cubic Laves phase ZrNi2
functional: PBEsol
V/N: 13.5 A^3/atom
experimental value: volume 13.84 Å³/atom (diffraction)

H2AlI5 (P1)
functional: PET-OMat-S+D3(BJ) (machine-learned potential)
Voigt–Reuss–Hill shear modulus: 5.88 GPa
Young's modulus (Voigt–Reuss–Hill average): 14.15 GPa
Voigt-Reuss-Hill Poisson ratio ν_VRH: 0.204

PtN2O2 (R-3m), +1.5% biaxial strain in the (0001) plane
functional: MACE-MPA-0+D3(BJ) (machine-learned potential)
strain energy per atom: 4.999 meV/atom
⟨σ∥⟩ (tension positive): 3.462 GPa

Cs3AuI2 (I4/mmm)
functional: HSE06
enthalpy of formation: -1.25 eV atom⁻¹

Zr2NiAl (Pmm2)
functional: PET-OMat-S (machine-learned potential)
remark: without LO-TO splitting
ω_max(Γ): 346 1/cm

BaCaSn3O8 (Cm)
functional: PBEsol
static dielectric constant ε0: 10.4

HfRhIrSn (F-43m)
functional: PBEsol
remark: without LO-TO splitting
ω_max(Γ): 163 1/cm

Cd2Si2PSb3 (C2)
functional: HSE06
average distance from the Cd site to its 4 nearest neighbors: 2.761 Å